First-principles data

SnGe2SiO8 in Cmmm was studied in G0W0+BSE, where its refractive index at λ = 589 nm from the Bethe–Salpeter equation equals 1.930.
GaAl2NP2 in P3m1 (biaxially strained by +1% in the (0001) plane) was studied in DFT-PBEsol, where its E_strained − E_unstrained equals 2.111 meV per atom and its avg. in-plane stress (+ = tension) equals 2.026 GPa.
Within r²SCAN+D3(BJ), TiSnPtS6 in R3 (biaxially strained by -2.4% in the (0001) plane) is found to have a V/N of 20.3 Å³/atom.
BeZn2CdTe4 in P-42m was studied in DFT-r2SCAN, where its formation enthalpy equals -0.51 eV atom⁻¹.
Within DFT-r2SCAN, Y3GeTe2 in C2/m is found to have a D(E) averaged from about 0.4 eV below to about 0.4 eV above E_F of 0.331 states/eV per atom.
NbW2Ir3 in P4/mmm was studied in DFT-PBEsol, where its bulk resistivity at room temperature equals 9.7 micro-ohm cm.
Within TM, zincblende BP (biaxially strained by -3% in the (110) plane) is found to have a V/N of 10.9 Å³/atom. As measured, unstrained BP (F-43m) has a volume of 11.77 Å³/atom (diffraction).
TiNiCo4 in F-43m was studied in DFT-PBEsol, where its formation enthalpy equals -0.12 eV atom⁻¹.
Within DFT-HSE06, LaOsSi3 in I4mm (-3% biaxial strain in the (001) plane) is found to have a lowest ω_opt(Γ) (< 0 if imaginary) of 133.5 cm⁻¹.
Within DFT-PBEsol, NiMnCr4Se8 in F-43m (remark: doubtful) is found to have a D(E) averaged from about 0.4 eV below to about 0.4 eV above E_F of 0.397 states/eV per atom, a spin polarisation in the vicinity of the Fermi level of 61.68 % and a largest atomic spin magnetic moment of 3.847 μB.
Within DFT-PBEsol, Pd7PtIn4 in P-1 is found to have a longitudinal wave velocity of the polycrystalline aggregate of 4.424 km s⁻¹, a polycrystalline shear wave velocity of 2.135 km s⁻¹ and a θ_D from elastic constants of 282.4 K.
ZrSn2S4Se2 in Cm was studied in SCAN+rVV10, where its V/N equals 24.5 Å³/atom.